Calculated properties

Cr3GaN (space group P-4m2); DFT (r2SCAN); volume 12.5 Å³ per atom
K3BeCl5 (space group I4/mcm); r2SCAN+rVV10; volume 25.1 Å³ per atom
Mg$_3$Rh$_3$Ga$_2$B (space group P$\bar{6}$2m, no. 189); DFT (r2SCAN); volume 14.1 Å³ per atom
Ba$_5$(O$_2$)(PO$_4$)$_3$ (space group P6$_3$/m, no. 176); DFT (r2SCAN); volume 15.9 Å³ per atom
AsHSe$_2$ (space group P$\bar{1}$, no. 2); r2SCAN+rVV10; volume 22.1 Å³ per atom
Na$_6$H$_5$F (space group C2/m, no. 12); DFT (r2SCAN); volume 13.4 Å³ per atom
K$_3$InW$_2$O$_9$ (space group P$\bar{3}$m1, no. 164); DFT (r2SCAN); volume 12.9 Å³ per atom
ScMg$_5$In$_2$ (space group Amm2, no. 38); DFT (r2SCAN); volume 22.1 Å³ per atom
Ho$_2$(CO$_3$)(OH)$_4$ (space group P2$_1$/c, no. 14); r2SCAN+rVV10; volume 9.9 Å³ per atom
Mg2GaAl3 (space group R-3m); DFT (r2SCAN); volume 18.2 Å³ per atom
YVSeS3 (space group P-1); r2SCAN+rVV10; volume 25.2 Å³ per atom
Na$_2$AgOsCl$_8$ (space group P2/m, no. 10); r2SCAN+rVV10; volume 24.2 Å³ per atom
Sr$_3$Y$_4$Te$_8$ (space group C2/m, no. 12); r2SCAN+rVV10; volume 33.9 Å³ per atom
Zr$_5$Co$_2$Bi$_2$ (space group Cmce, no. 64); DFT (r2SCAN); volume 21.8 Å³ per atom
C$_2$H$_5$ClN$_6$PbS (space group P2$_1$/c, no. 14); r2SCAN+rVV10; volume 12.0 Å³ per atom [measured: volume 12.27 Å³/atom (296 K, diffraction)]
Nb2FePdSn2 (space group I-42d); DFT (r2SCAN); volume 18.8 Å³ per atom
RbMgAlSb$_2$ (space group C2/m, no. 12); r2SCAN+rVV10; volume 32.2 Å³ per atom
Na$_3$PuCl$_8$ (space group P2, no. 3); r2SCAN+rVV10; volume 28.1 Å³ per atom
CeYAc$_2$O$_6$ (space group P2$_1$/c, no. 14); r2SCAN+U; volume 16.8 Å³ per atom
Sr4TiOsO8 (space group Cmmm); DFT (r2SCAN); volume 13.8 Å³ per atom
ScAsO$_3$ (space group C2/c, no. 15); DFT (r2SCAN); volume 13.7 Å³ per atom
C$_4$H$_3$N$_5$O$_3$ (space group P2$_1$/c, no. 14); r2SCAN+rVV10; volume 10.2 Å³ per atom [measured: volume 11.13 Å³/atom (293 K, diffraction)]
Fe2Cl13 (space group P-1); r2SCAN+U+rVV10; volume 27.6 Å³ per atom
Ba2PdAuBi2 (space group P-6m2); r2SCAN+rVV10; volume 31.9 Å³ per atom